Calculated properties

When In3Al4P6As (Cm) is calculated with DFT-r2SCAN, the calculated largest Eg near the Fermi energy is 1.821 eV and the calculated gap between the highest occupied and lowest unoccupied levels is 1.821 eV.

We ran r2SCAN0 on a neutral Li interstitial in Li3SbNi2O6 (C2/m) (36-atom cell) (remark: doubtful) and found that its calculated largest Eg near the Fermi energy is 1.800 eV.

We ran optB88-vdW on Ga substituting for Ni (Ga_{Ni}) in H2NiC2N4 (Pnnm) (1/4 substitution) and found that its calculated largest Eg near the Fermi energy is 0.884 eV and its calculated gap between the highest occupied and lowest unoccupied levels is 0.000 eV.

We ran AM05 on Cl substituting for O (Cl_{O}) (next to 3 Ca and 3 Cd) in Ca2 Cd1 O3 (P-3m1) (1/12 substitution) (remark: doubtful: the moment doesn't fit the electron count, so bands are partly filled on this k-mesh) and found that its calculated largest Eg near the Fermi energy is 1.787 eV and its calculated gap between the highest occupied and lowest unoccupied levels is 0.000 eV.

When LiF2H (R-3m) is calculated with DFT-HSE06, the calculated largest Eg near the Fermi energy is 10.73 eV and the calculated gap between the highest occupied and lowest unoccupied levels is 10.73 eV.

When CaLaPTe (R3m) is calculated with AM05, the calculated largest Eg near the Fermi energy is 0.794 eV and the calculated gap between the highest occupied and lowest unoccupied levels is 0.794 eV.

When MgH4O2I2 (C2/m) is calculated with DD-r2SCANH, the calculated largest Eg near the Fermi energy is 6.435 eV and the calculated gap between the highest occupied and lowest unoccupied levels is 6.435 eV.

When a neutral Cl vacancy (V_{Cl}) in Ba3 Cl2 In2 O5 (I4/mmm) (supercell size: 24 atoms) is calculated with r2SCAN+D3(BJ)-ATM, the calculated largest Eg near the Fermi energy is 1.173 eV and the calculated gap between the highest occupied and lowest unoccupied levels is 0.000 eV.

We ran DFT-HSE06 on In substituting for Zn (In_{Zn}) (site 3 of 4) in Cd4 S7 Se1 Zn4 (P3m1) (1/12 substitution) and found that its calculated largest Eg near the Fermi energy is 1.528 eV and its calculated gap between the highest occupied and lowest unoccupied levels is 0.000 eV.

We ran r2SCAN+rVV10 on Te substituting for S (next to 1 Ga, 1 Mg and 2 Sc) in MgScGaS4 (Imma) (1 in 16) and found that its calculated largest Eg near the Fermi energy is 0.307 eV and its calculated gap between the highest occupied and lowest unoccupied levels is 0.307 eV.

When Ca3 Co1 Mn1 O6 (R-3c) is calculated with DFT-HSE06 (remark: doubtful), the calculated largest Eg near the Fermi energy is 3.374 eV. As measured, Ca3 Co1 Mn1 O6 (R-3c) has a band gap of 1.73 eV (film, UV-visible absorption).

We ran DFT-HSE06 on O substituting for S (O_{S}) in Cd3 S1 Se1 Te1 (P63mc) (1/6 substitution) (remark: doubtful) and found that its calculated largest Eg near the Fermi energy is 0.576 eV.

We ran MS2 on ordered Si3.5Ge2.5C (C2) and found that its calculated largest Eg near the Fermi energy is 0.852 eV and its calculated gap between the highest occupied and lowest unoccupied levels is 0.852 eV.

We ran DFT-HSE06 on B substituting for Si (B_{Si}) (site 4 of 5) in ordered Sn0.125Ge0.25Si0.625 (P1) (1/30 substitution) and found that its calculated largest Eg near the Fermi energy is 0.537 eV and its calculated gap between the highest occupied and lowest unoccupied levels is 0.000 eV.

When Si substituting for Sb (Si_{Sb}) (site 3 of 3) in As2 Ga6 P1 Sb3 (P1) (1/6 substitution) is calculated with DFT-HSE06, the calculated largest Eg near the Fermi energy is 0.308 eV and the calculated gap between the highest occupied and lowest unoccupied levels is 0.000 eV.

When O4 S3 Y4 (Amm2) is calculated with CAM-B3LYP, the calculated largest Eg near the Fermi energy is 6.046 eV and the calculated gap between the highest occupied and lowest unoccupied levels is 6.046 eV.

We ran revM11 on the neutral Te self-interstitial (Te_{i}) in Cs1 Te4 (P21/c) (supercell size: 40 atoms) and found that its calculated largest Eg near the Fermi energy is 5.034 eV and its calculated gap between the highest occupied and lowest unoccupied levels is 5.034 eV.

We ran DFT-HSE06 on a neutral Se vacancy (V_{Se}) (next to 3 Cd and 1 Hg) in Cd3 Hg1 Se2 Te2 (Pm) (supercell size: 32 atoms) and found that its calculated largest Eg near the Fermi energy is 1.260 eV and its calculated gap between the highest occupied and lowest unoccupied levels is 1.260 eV.

We ran r2SCAN+D3(BJ) on ordered Hf0.25Zr0.75Se2 (R-3m) and found that its calculated largest Eg near the Fermi energy is 0.566 eV and its calculated gap between the highest occupied and lowest unoccupied levels is 0.566 eV.

We ran DD-r2SCANH on neutral antisite Te on the Se sublattice (Te_{Se}) (site 2 of 3) in Ga8 S4 Se3 Te1 (Pm) (supercell size: 32 atoms) and found that its calculated largest Eg near the Fermi energy is 2.201 eV and its calculated gap between the highest occupied and lowest unoccupied levels is 2.201 eV.

When Cd2 S2 Se3 Zn3 (Imm2) is calculated with DFT-r2SCAN, the calculated largest Eg near the Fermi energy is 1.484 eV and the calculated gap between the highest occupied and lowest unoccupied levels is 1.484 eV.

We ran DFT (LDA) on a neutral Ir vacancy (V_{Ir}) (site 1 of 2) in Ir1 O6 Sc3 (R-3) (supercell size: 40 atoms) (remark: doubtful: the moment doesn't fit the electron count, so bands are partly filled on this k-mesh) and found that its calculated largest Eg near the Fermi energy is 2.340 eV and its calculated gap between the highest occupied and lowest unoccupied levels is 0.000 eV.

When a neutral N vacancy (site 6 of 8) in SnGe2Si3N8 (Pm) (28-atom cell) is calculated with DFT-PBEsol (remark: doubtful), the calculated largest Eg near the Fermi energy is 0.420 eV.

We ran DFT (LDA) on Ge1 Se1 Sn1 Te1 (P3m1) and found that its calculated largest Eg near the Fermi energy is 0.321 eV and its calculated gap between the highest occupied and lowest unoccupied levels is 0.321 eV.